Crystal; Symmetry; System; Functional; Computed E_g (direct) [eV]; measured
indium oxide (In₂O₃); Pnma, orthorhombic; -; HSE06@PBE; 0.601; In2O3 (Ia-3): band gap = 2.6 eV
β-silicon nitride; -; at 8 GPa; PBE+D3(BJ); 4.651; Si3N4 (Fd-3m) at ambient pressure: band gap = 5.05 eV
LaAlPAs; P3m1; -; PBEsol0; 1.810; -
ordered Ti₀.₂₅Zr₀.₇₅O₂; I4/mmm, tetragonal; using the HfZr₃O₈ cell parameters; DFT-HSE06; 3.189; -